DFT results

ordered Cd₀.₅Zn₀.₅O [P6̄m2]; PBE; bulk modulus: 115 GPa
BaCaTi2O6 [Imm2]; rigid-ion Morse (force field) (remark: doubtful); bulk modulus: 168 GPa
iron (Fe) [Fm3̄m]; PBEsol (remark: doubtful); bulk modulus: 323 GPa [experiment: Fe (bcc, Im-3m): bulk modulus = 168.3 GPa]
TiNi₃GeSi₃ [Pm]; PET-OMat-S (machine-learned potential) (remark: doubtful: it relaxed to a cell whose proportions differ from the given one's by over 8%); bulk modulus: 130 GPa
B₂NP [R3m]; PBEsol; bulk modulus: 222 GPa
gold (Au); PBE; bulk modulus: 140 GPa [experiment: bulk modulus = 166 GPa (298 K)]
BaCd₂Sb₂ [P3̄m1]; r²SCAN; bulk modulus: 41 GPa
PtPdGe₂ [Pmc2₁]; PET-OMAD-S (machine-learned potential); bulk modulus: 145 GPa
CsCl-type HfRu; PBE; bulk modulus: 202 GPa
ReFe₂Si [Fm3̄m]; SevenNet-0 (machine-learned potential); bulk modulus: 301 GPa
CdZn₂S₂Te [Imm2]; MACE-MPA-0 (machine-learned potential); bulk modulus: 51 GPa
ordered Si₀.₅Sn₀.₅ [R3̄m]; GFN1-xTB (tight binding); bulk modulus: 53 GPa
MnFe₂Co [P3m1]; SevenNet-0 (machine-learned potential); bulk modulus: 168 GPa
BiScAlN₃ [P3m1]; PET-MAD-S 1.6 (machine-learned potential); bulk modulus: 172 GPa
HfWCAl [R3m]; MACE-MPA-0 (machine-learned potential); bulk modulus: 184 GPa
Rb2TaNbO6 [P4/mmm]; MACE-MPA-0 (machine-learned potential); bulk modulus: 169 GPa
BiSbSe₂Te [R3m]; PBE+D3(BJ); bulk modulus: 40 GPa [experiment: BiSbSe2Te (alloy, R-3m): bulk modulus = 46.5 GPa (high-pressure X-ray diffraction)]
ordered Sc₀.₈Ga₀.₂N [Immm]; r²SCAN; bulk modulus: 214 GPa
SiGe11 [P3m1]; PET-MAD-S 1.6 (machine-learned potential); bulk modulus: 63 GPa
TaVSe₅ [Pm]; PET-OMAD-S (machine-learned potential) (remark: doubtful: it relaxed to a cell whose proportions differ from the given one's by over 8%); bulk modulus: 10 GPa
TiSiC₂ [P3m1]; PET-OMat-S (machine-learned potential); bulk modulus: 178 GPa
Ti₃SnC₄ [P4̄3m]; GFN1-xTB (tight binding); bulk modulus: 178 GPa
Ni3Cu3InBi [Pm]; SevenNet-l3i5 (machine-learned potential) (remark: doubtful: it relaxed to a cell whose proportions differ from the given one's by over 8%); bulk modulus: 110 GPa
LiPtIn₂ [Fm3̄m]; PET-OMat-S (machine-learned potential); bulk modulus: 84 GPa